First-principles data

Within DFT (r2SCAN), monoclinic copper magnesium indium selenide CuMg2InSe4 [Cm] is found to have a compression modulus of 53 GPa. Within r2SCAN+DMFT at 600 K with a fixed double counting, Ti4GaC3 MAX phase is found to have a relative DMFT spectral weight of the magnetic ions at the poorer gap edge (taken as 0 for no gap or a gap set by a wide band) of 0.00 %. Within r2SCAN+rVV10, Mg3Te2Se [Cc] is found to have a compression modulus of 42 GPa. tetragonal calcium scandium hydride CaSc2H7 [I4/mmm] was studied in DFT (r2SCAN), where its formation energy equals -0.7 eV atom⁻¹. Within the RPA on the bulk modulus (on r2SCAN's orbitals), Hf2AlC MAX phase is found to have a bulk modulus in the random-phase approximation of 147 GPa. Within r2SCAN+rVV10, the (10-11) facet of nickeline (NiAs) [P63/mmc] (no spin) is found to have a surface energy γ of 1.1 J m-2. Within DFT (r2SCAN), rhombohedral YCr(BO3)2 [R-3] (remark: the magnetic order is undecided) is found to have a magnetization M of 0.0 Bohr magnetons per atom. cubic Zr3Zn intermetallic [Pm-3m] was studied in DFT (r2SCAN), where its compression modulus equals 97 GPa. Fe4AlSi3 [R3] was studied in DFT (r2SCAN), where its D_calc equals 6.11 g/cm^3, its energy above the lowest-energy combination of other phases equals 39 meV/atom, its cohesive energy (E_coh) equals 4.79 eV atom⁻¹ and its total DOS at the Fermi energy equals 0.58 per eV per atom. Within first-order quasi-harmonic phonons in HSE06 (with r2SCAN's k-mesh correction), orthorhombic strontium cadmium arsenide Sr2CdAs2 [Cmc21] is found to have a vibrationally corrected HSE06 volume V at T = 300 K of 29.48 Å3/atom and a degree of cancellation of the positive part of the thermal expansion by negative-γ phonon modes at 300 K with the HSE06 hybrid functional of 3 %. In the lab, it shows a volume of 28.52 Å³/atom (150 K, diffraction). Within DFT (r2SCAN), monoclinic Cu6Al5 intermetallic [Cm] is found to have a D_calc of 5.97 g/cm^3, an energy above the lowest-energy combination of other phases of 125 meV/atom, a cohesive energy (E_coh) of 3.87 eV atom⁻¹ and a total DOS at the Fermi energy of 0.25 per eV per atom. Within r2SCAN+rVV10, the (010) orthorhombic indium gallium aluminum antimonide InGaAlSb3 surface [Imm2] is found to have a surface energy γ of 0.7 J m-2.